Simulation summary

Si3CGe2 (I-4m2), -1.2% uniaxial strain along [110] by r2SCAN+rVV10 => volume 17 Å³ per atom
K-Sr-Hg-Bi compound KSrHgBi (#216) by WC => volume 33 Å³ per atom
Ta-W-Rh compound Ta2WRh (#225) by MS2 => volume 16 Å³ per atom
Ti2VMoN2 (Imm2) by HSE06 => volume 12 Å³ per atom
RuO2 (P42/mnm), -2.25% biaxial strain in the (001) plane by r2SCAN+SOC => volume 10 Å³ per atom [experimental value: unstrained RuO2 (P42/mnm): volume = 10.46 Å³/atom (diffraction)]
Ta-Pd compound Ta3Pd2 (#139) by HSE06 => volume 17 Å³ per atom
rubidium copper hafnium sulfide (Rb2Cu2HfS4) (#21), uniaxially strained by -1.5% along [001] by r²SCAN => volume 24 Å³ per atom
Mg-La-Sn compound MgLaSn (#139) by r²SCAN => volume 29 Å³ per atom
palladium gallium oxide (PdGaO2) (#166) by GGA-PBEsol => volume 11 Å³ per atom
sodium rhodium fluoride (NaRhF6) (#148), -0.8% isotropic strain within the (0001) plane by r2SCAN+D3(BJ) => volume 13 Å³ per atom
Mg-Ta-Ru compound MgTaRu2 (#225) by rSCAN => volume 15 Å³ per atom
Zn2VO4 (C2/m) by MACE-MPA-0 (machine-learned potential) => volume 12 Å³ per atom